{"formula": "zinc-blende GaN", "sg": "F-43m", "xc": "PBEsol", "low-frequency dielectric constant": 10.5, "experiment": "static permittivity 9.3 (zincblende)"}
{"formula": "AlInP₂", "sg": "P4̄m2", "case": "+1% biaxial strain in the (001) plane", "xc": "PBEsol", "low-frequency dielectric constant": 12.3}
{"formula": "lithium indium telluride", "sg": "P4̄m2", "xc": "PBE", "remark": "doubtful", "low-frequency dielectric constant": 10.7, "experiment": "LiInTe2 (tetragonal, I-42d): static permittivity 7.9"}
{"formula": "anatase TiO2", "sg": "I41/amd", "xc": "r²SCAN+D3(BJ)", "low-frequency dielectric constant": 44.7, "experiment": "static permittivity 31 (anatase, 298 K, at 1 MHz)"}
{"formula": "SiGe₃C₄", "sg": "P4̄3m", "case": "+3% biaxial strain in the (111) plane", "xc": "PBEsol", "low-frequency dielectric constant": 11.4}
{"formula": "rutile-type silicon dioxide", "case": "-1.2% uniaxial strain along [110]", "xc": "PBEsol", "low-frequency dielectric constant": 10.6, "experiment": "unstrained SiO2 (amorphous, fused quartz): static permittivity 3.9 (at 1 MHz)"}
{"formula": "zinc-blende SiGe", "sg": "F-43m", "case": "+0.8% biaxial strain in the (001) plane", "xc": "PBEsol", "low-frequency dielectric constant": 15.3}
{"formula": "rock salt lithium chloride", "case": "+4.5% biaxial strain in the (110) plane", "xc": "LDA", "low-frequency dielectric constant": 16.7, "experiment": "unstrained LiCl (Fm-3m): static permittivity 11.1"}
{"formula": "lanthanum copper oxyselenide", "sg": "P4/nmm", "case": "-1% uniaxial strain along [100]", "xc": "PBEsol", "low-frequency dielectric constant": 19.8}
{"formula": "MoWS₂Se₂", "sg": "P6̄m2", "case": "-4.5% biaxial strain in the (0001) plane, other dimensions held", "xc": "PBE+D3(BJ)", "low-frequency dielectric constant": 14.3}
{"formula": "rock-salt NaF", "sg": "Fm-3m", "case": "+2% biaxial strain in the (111) plane, other dimensions held", "xc": "PBE", "low-frequency dielectric constant": 6.1, "experiment": "unstrained NaF (Fm-3m): static permittivity 5.1"}
{"formula": "BAlP2", "sg": "R3m", "xc": "PBEsol", "low-frequency dielectric constant": 11.1}
{"formula": "fluorite cadmium(II) fluoride", "sg": "Fm3̄m", "case": "-1% biaxial strain in the (111) plane", "xc": "PBE", "low-frequency dielectric constant": 8.9, "experiment": "unstrained CdF2 (Fm-3m): static permittivity 8.33 (300 K, 100 kHz to 10 MHz)"}
{"formula": "rutile hafnia", "case": "+1.2% biaxial strain in the (001) plane", "xc": "PBE", "low-frequency dielectric constant": 30.4, "experiment": "HfO2 (phase not stated): static permittivity 25 (gate dielectric)"}
{"formula": "SiGeO₄", "sg": "Cmmm", "xc": "PBEsol", "low-frequency dielectric constant": 12.2}
{"formula": "α-sodium molybdate", "case": "+0.75% biaxial strain in the (111) plane", "xc": "PBE", "low-frequency dielectric constant": 6.8, "experiment": "unstrained Na2MoO4 (α, Fd-3m): static permittivity 4.1 (ceramic, at 13.394 GHz, sintered at 660 °C)"}
{"formula": "InSc₅N₆", "sg": "P3̄m1", "xc": "PBEsol", "remark": "doubtful", "low-frequency dielectric constant": 50.6}
{"formula": "ThOSe", "sg": "P4/nmm", "xc": "PBEsol", "remark": "doubtful", "low-frequency dielectric constant": 24.9}
{"formula": "wurtzite zinc(II) oxide", "case": "-0.5% uniaxial strain along [0001]", "xc": "PBE", "remark": "doubtful", "low-frequency dielectric constant": 11.0, "experiment": "unstrained ZnO (P63mc): static permittivity 9 (300 K, bulk)"}
{"formula": "SnSiO₄", "sg": "I4̄", "case": "+0.5% biaxial strain in the (110) plane", "xc": "PBEsol", "low-frequency dielectric constant": 5.0}
{"formula": "ZnMgO₂", "sg": "P3m1", "xc": "PBEsol", "low-frequency dielectric constant": 7.6}
{"formula": "LaZnKH₆", "sg": "P3m1", "xc": "r²SCAN+D3(BJ)-ATM", "low-frequency dielectric constant": 31.1}
{"formula": "rock-salt RbBr", "sg": "Fm-3m", "case": "+3% biaxial strain in the (110) plane, other dimensions held", "xc": "PBE", "low-frequency dielectric constant": 6.7, "experiment": "unstrained RbBr (NaCl structure, Fm-3m): static permittivity 4.87 (300 K, 500 Hz to 20 MHz)"}
{"formula": "CaMgAsI", "sg": "Pmm2", "xc": "PBEsol", "low-frequency dielectric constant": 10.0}
{"formula": "cubic BZO", "sg": "Pm3̄m", "xc": "LDA", "low-frequency dielectric constant": 55.1, "experiment": "static permittivity 43 (cubic perovskite)"}
{"formula": "3C-germanium carbide", "xc": "PBE+D3(BJ)", "low-frequency dielectric constant": 11.0}
{"formula": "Mg3Ag2S4", "sg": "P-43m", "xc": "PBEsol", "remark": "doubtful", "low-frequency dielectric constant": 10.1}
{"formula": "wurtzite GaP", "sg": "P63mc", "case": "-2.4% uniaxial strain along [0001]", "xc": "PBEsol", "remark": "doubtful", "low-frequency dielectric constant": 12.2, "experiment": "unstrained GaP (zincblende, F-43m): static permittivity 11.1 (298 K)"}
{"formula": "AlGaN₂", "sg": "P3m1", "case": "-2.4% biaxial strain in the (11-20) plane, other dimensions held", "xc": "PBE", "low-frequency dielectric constant": 9.2}
{"formula": "CdZnS2", "sg": "P-4m2", "case": "at 4.5 GPa", "xc": "PBE", "low-frequency dielectric constant": 9.1}
{"formula": "BaSiN₂", "sg": "R3m", "case": "on the lattice of PbSiN2", "xc": "PBE+D3(BJ)", "remark": "doubtful", "low-frequency dielectric constant": 35.9}
{"formula": "SnSSe", "sg": "P6₃mc", "case": "+1.6% biaxial strain in the (0001) plane", "xc": "PBE+D3(BJ)", "remark": "doubtful", "low-frequency dielectric constant": 19.5}